{"compound": "MoRh₃Al₂", "space_group": "P4/mmm", "method": "r²SCAN", "density ρ [g/cm³]": 9.318, "average nearest-neighbour interatomic distance [Å]": 2.585, "unit-cell parameter a [Å]": 2.868, "lattice parameter c [Å]": 9.937, "mean Rh-site bond distance (CN = 8) [Å]": 2.621}
{"compound": "CaVMnP2", "space_group": "I-4m2", "method": "r²SCAN+SOC", "remark": "doubtful", "total magnetic moment per atom [μ_B/atom]": 0.36}
{"compound": "Co₂NiCu₃Sn₆", "space_group": "R3̄", "system": "at 4 GPa", "method": "PBEsol", "near-Fermi-level density of states (DOS, window half-width ≈ 0.4 eV) [states/eV per atom]": 0.535}
{"compound": "Hf4MoPd", "space_group": "P4/mmm", "method": "PBEsol", "heat of formation [eV atom⁻¹]": -0.24}
{"compound": "LaCuTe", "space_group": "P4/nmm", "method": "TASK", "near-Fermi-level density of states (DOS, window half-width ≈ 0.2 eV) [states/eV per atom]": 0.096}
{"compound": "Cu3Au-type Pt₃In", "system": "+0.75% uniaxial strain along [111]", "method": "rev-vdW-DF2", "mean atomic volume [Å^3/atom]": 16.4, "observed": "unstrained Pt3In (Pm-3m): volume 15.86 Å³/atom (diffraction)"}
{"compound": "YRh₃Sn₂", "space_group": "P6mm", "method": "PBEsol", "theoretical bandgap [eV]": 0.00}
{"compound": "ScInGa₂N₄", "space_group": "C2/m", "method": "PET-OMat-S+D3(BJ) (machine-learned potential)", "mean atomic volume [Å^3/atom]": 10.8}
{"compound": "TiPdSi", "space_group": "P63mc", "method": "r²SCAN", "density ρ [g/cm³]": 6.644, "average nearest-neighbour interatomic distance [Å]": 2.513, "unit-cell parameter a [Å]": 4.119, "lattice parameter c [Å]": 6.204, "mean Pd-site bond distance (CN = 7) [Å]": 2.539}
{"compound": "Na₂AgTlBr₆", "space_group": "R3", "method": "r²SCAN", "mean atomic volume [Å^3/atom]": 29.6}
{"compound": "NiTe₂ (nickel ditelluride)", "space_group": "Pnnm", "method": "PET-OMat-S (machine-learned potential)", "mean atomic volume [Å^3/atom]": 22.7, "observed": "NiTe2 (P-3m1): volume 22.94 Å³/atom (diffraction)"}
{"compound": "LiTlHfF6", "space_group": "P312", "method": "HSE06", "theoretical minimum direct band gap [eV]": 6.978}
{"compound": "Cs2PdClBr3", "space_group": "Amm2", "method": "GW (G0W0@r²SCAN)", "theoretical bandgap [eV]": 4.03}
{"compound": "RuAl₂", "space_group": "I4/mmm", "system": "-2.25% uniaxial strain along [110]", "method": "r²SCAN", "unit-cell parameter a [Å]": 3.091, "lattice parameter c [Å]": 8.518, "density ρ [g/cm³]": 6.329, "average nearest-neighbour interatomic distance [Å]": 2.545, "shortest Ru–neighbor distance in the first coordination shell [Å]": 2.545, "largest Ru–ligand distance in the first coordination shell [Å]": 3.091, "observed": "unstrained RuAl2 (Fddd): density 6.206 g/cm³ (X-ray)"}
{"compound": "Cs₂AgSb", "space_group": "Cmcm", "method": "PBEsol", "remark": "doubtful", "CBM effective mass [m_0]": 0.44}
{"compound": "Mo2RuAl9", "space_group": "P312", "method": "vdW-DF-C09", "near-Fermi-level density of states (DOS, window half-width ≈ 0.4 eV) [states/eV per atom]": 0.395}
{"compound": "Ga₄PAs₂Sb", "space_group": "I4̄", "method": "SevenNet-0 (machine-learned potential)", "incompressibility [GPa]": 56}
{"compound": "CsAcOSe", "space_group": "R3m", "method": "PBEsol", "mean atomic volume [Å^3/atom]": 29.5}
{"compound": "Pb₇Sn₃", "space_group": "C2/m", "method": "MS-B86bl", "near-Fermi-level density of states (DOS, window half-width ≈ 0.2 eV) [states/eV per atom]": 0.486}
{"compound": "Co2FeSn", "space_group": "P4/mmm", "method": "HSE06", "incompressibility [GPa]": 136}
{"compound": "ZnV2N4", "space_group": "Fd-3m", "system": "on the lattice of ZnTa2N4", "method": "PBEsol", "remark": "without LO-TO splitting", "maximum zone-center phonon frequency (no LO-TO splitting) [cm-1]": 626}
{"compound": "La₃AsP", "space_group": "C2/m", "method": "LDA", "remark": "doubtful: it includes the strain energy of another functional's geometry", "heat of formation [eV atom⁻¹]": -1.13}
{"compound": "indium vanadate-V", "system": "-3% biaxial strain in the (001) plane", "method": "r²SCAN", "unit-cell parameter a [Å]": 4.596, "b-axis length [Å]": 5.462, "lattice parameter c [Å]": 5.073, "density ρ [g/cm³]": 6.001, "average nearest-neighbour interatomic distance [Å]": 1.824, "shortest In–neighbor distance in the first coordination shell [Å]": 2.059, "observed": "unstrained InVO4 (phase not stated): density 4.61 g/cm³ (crystalline phase)"}
{"compound": "La3NAs2", "space_group": "Immm", "method": "r²SCAN+SOC", "mean atomic volume [Å^3/atom]": 25.9}